Calculated properties

[PBE+D3(BJ)] SnGe2S3Se3 in P31m, #157, 2D form, 3-layer stack (remark: doubtful): IP = 5.40 eV
[rSCAN] rhombohedral Bi2Se3, 2D form, 1-layer slab: IP = 6.22 eV
[LDA] H2MnO2, 2D form: IP = 1.39 eV
[PBE] monoclinic HfO2(010) surface in P2_1/c, #14, 5.2-Å-thick slab: IP = 3.90 eV
[PBE+D3(BJ)] 3R-MoS2, 2D form, 2-layer stack (remark: doubtful): IP = 5.41 eV [lab value: MoS2 (2H monolayer, P63/mmc): ionisation energy = 6.02 eV (monolayer, UPS)]
[r²SCAN+D3(BJ)] Hf2Sn2S3Se5 in Cm, #8, 2D form, 1-layer slab: IP = 6.35 eV
[HSEsol] Al5PAs4 in R3m, (11-20) surface, 8.0 Å film: IP = 5.93 eV
[HSE06@PBE] MgSn5O6 in Pmm2, #25, 2D form, 2-layer stack (remark: doubtful): IP = 4.97 eV